How well do first-principles methods describe C8H20Br2CoO6 (P-1)?

Volume: lab: 9.81 Å³/atom (173 K, diffraction) | calculated: r²SCAN+rVV10 9.32 Å³/atom